DFT results

According to r²SCAN, Al3B2As5 [Imm2, #44] (-1.5% biaxial strain parallel to (100)) has a calculated minimum direct energy gap of 1.050 eV.

At the evGW0@r2SCAN level, stannite Cu2CdGeSe4 [I-42m] (-3.6% biaxial strain in the (001) plane, other dimensions held) shows a calculated minimum direct energy gap of 0.773 eV. In the lab, unstrained Cu2CdGeSe4 (I-42m) shows a band gap of 1.29 eV (300 K).

According to MN15, germanium(IV) selenide [I-42d, #122] has a calculated minimum direct energy gap of 4.131 eV. Experimentally, GeSe2 (P21/c) has a band gap of 2.5 eV (crystalline).

At the RS-DDH level, CsZn2BO3Cl2 [R32, #155] (-1.5% (0001) biaxial strain, out-of-plane dimension fixed) shows a calculated minimum direct energy gap of 8.110 eV.

At the r2SCANh level, Sn6Si3Ge [R3m] (+1% uniaxial strain along [11-20], other dimensions held) shows a calculated minimum direct energy gap of 0.202 eV, an energy relative to the unstrained structure of 1.146 meV per atom and a uniaxial stress σ (positive in tension) of 1.254 GPa.

According to SCAN0, hafnon (hafnium(IV) silicate) (+3% biaxial strain parallel to (001)) has a calculated minimum direct energy gap of 8.182 eV.

According to GW (G0W0@HSE06), SrLa2Te2F4 [I4/mmm] has a calculated minimum direct energy gap of 2.042 eV.

According to HSE, CdBe4SSe4 [I-4m2, #119] has a calculated minimum direct energy gap of 3.195 eV.

According to GGA-PBEsol, rutile SnO2 [P42/mnm] has a calculated minimum direct energy gap of 0.837 eV. In the lab, it shows a band gap of 3.5 eV (approximate).

According to GGA-PBEsol, MgAl2TiO6 [R3, #146] (uniaxially strained by -3.6% along [0001], zero transverse strain) has a calculated minimum direct energy gap of 3.462 eV.

At the DFT-LDA level, YSc2Ga2N5 [I4/mmm] (remark: doubtful: the gap is so narrow that the bands may be crossed or inverted) shows a calculated minimum direct energy gap of 0.024 eV.

According to PBE0@PBE, β-disodium disulfide [P6_3/mmc, #194] (+2% biaxial strain parallel to (0001)) has a calculated minimum direct energy gap of 3.167 eV.

According to GGA-PBEsol, AcZn2VN4 [I-42m, #121] (+2% strain applied along the [001] axis) has a calculated minimum direct energy gap of 1.508 eV.

According to revPBE0, SrCuYSe3 [P2_1/m, #11] (lattice parameters set to SrCuBiSe3 values) has a calculated minimum direct energy gap of 2.325 eV.

According to M08-HX, NaAg3ZrSe4 [P-43m] (-2% biaxial strain in the (111) plane) has a calculated minimum direct energy gap of 4.930 eV.

At the r²SCAN level, SrCaNI [P-3m1, #164] (-1% biaxial strain parallel to (0001)) shows a calculated minimum direct energy gap of 2.443 eV.

According to r²SCAN, Sr2AuAs [Fm-3m, #225] (lattice parameters set to Ca2AuAs values) has a calculated minimum direct energy gap of 0.997 eV.

At the DD-RSH-CAM level, Sr2TeBr2 [R-3m, #166] (uniaxially strained by +2.25% along [0001], zero transverse strain) shows a calculated minimum direct energy gap of 5.119 eV.

According to HSE06+D3(BJ), HfZr2S3Se3 [P3m1, #156] has a calculated minimum direct energy gap of 1.842 eV, a direction-averaged hole mass m_h (harmonic mean) of 0.501 mₑ, a Voigt–Reuss–Hill shear modulus of 32.41 GPa, a Hill-averaged Young's modulus of 78.41 GPa, a second-order elastic constant C11 of 141.8 GPa and a second-order elastic constant C12 of 27.60 GPa.

At the HSE level, KMgBiBr6 [P312, #149] shows a calculated minimum direct energy gap of 4.394 eV.

According to HSE, ScAlTa2O8 [Imm2] has a calculated minimum direct energy gap of 4.400 eV.

According to HSE, SnSi7 [P3m1, #156] (remark: doubtful) has a calculated minimum direct energy gap of 0.608 eV.

At the vdW-DF-C09 level, AlInGaBAs4 [Pm] (at 3 GPa) shows a calculated minimum direct energy gap of 0.457 eV.

According to HSE, Ga2SiSe [I-42d, #122] (+1% biaxial strain parallel to (100)) has a calculated minimum direct energy gap of 1.720 eV.